Hf2NbCN2 (space group I4mm, no. 107) (cell parameters taken from Hf2ZrCN2) was studied in PBE, where its density of states within about 0.2 eV of the Fermi level equals 0.306 states/eV per atom.
SiC (silicon carbide) (space group P-6m2, no. 187) was studied in r2SCAN, where its volume equals 9.0 Å³ per atom. Measurements on SiC (R3m) find a volume of 10.33 Å³/atom (diffraction).
Within PBEsol, YInAlN3 (space group P3m1, no. 156) (-2% equibiaxial strain in (0001)) (remark: doubtful) is found to have a hole mass (harmonic mean over directions) of 0.704 m_e.
Within PBEsol, K2CuAsCl6 (space group Fm-3m, no. 225) (cell parameters taken from K2CuSbCl6) (remark: without LO-TO splitting) is found to have a highest zone-center phonon frequency of 243 cm⁻¹.
zinc-blende BeSe (space group F-43m) (+4.5% shear strain between [110] and [001]) was studied in PBEsol, where its static dielectric constant equals 7.8.
hexagonal boron nitride was studied in GFN1-xTB (tight binding), where its volume equals 9.2 Å³ per atom. In experiments on it, the volume is 9.04 Å³/atom (diffraction).
An atomically thin sheet of W2MoTe6 was studied in PBEsol, where its mean distance to the nearest neighbour equals 2.709 Å, its height between the outermost atoms equals 3.624 Å, its lattice constant a equals 3.495 Å, its lattice constant b equals 18.16 Å and its mean distance from the Te site to its 3 nearest neighbours equals 2.711 Å.
CuSe (copper(II) selenide) (space group P4/nmm, no. 129) was studied in PBE+D3(BJ), where its density of states within about 0.2 eV of the Fermi level equals 0.685 states/eV per atom, its mean Fermi velocity equals 4.710 10⁵ m/s and its energy relative to the P63/mmc structure equals 25.30 meV/atom.
Within PBE, Mg3Cd3Zn2O8 (space group Pmm2, no. 25) (-1.5% equibiaxial strain in (001)) is found to have a hole mass (harmonic mean over directions) of 2.122 m_e, an energy relative to the unstrained cell of 4.133 meV/atom and a mean in-plane stress, positive in tension of -3.746 GPa.
Within PBEsol, ordered Ba0.25Sr0.75F2 (space group R-3m, no. 166) (-1% equibiaxial strain in (0001)) is found to have a strain normal to the (0001) plane of 0.905 %.
Within PBEsol, V2O5 (vanadium pentoxide) (space group Cmmm, no. 65) is found to have a density of states within about 0.2 eV of the Fermi level of 0.167 states/eV per atom.
Within PBE, Ni4AuCuSn2 (space group R-3m, no. 166) (biaxially strained by +4.5% in the (0001) plane, cell otherwise fixed) is found to have a density of states within about 0.2 eV of the Fermi level of 0.664 states/eV per atom, an energy relative to the unstrained cell of 54.80 meV/atom and a mean in-plane stress, positive in tension of 11.69 GPa.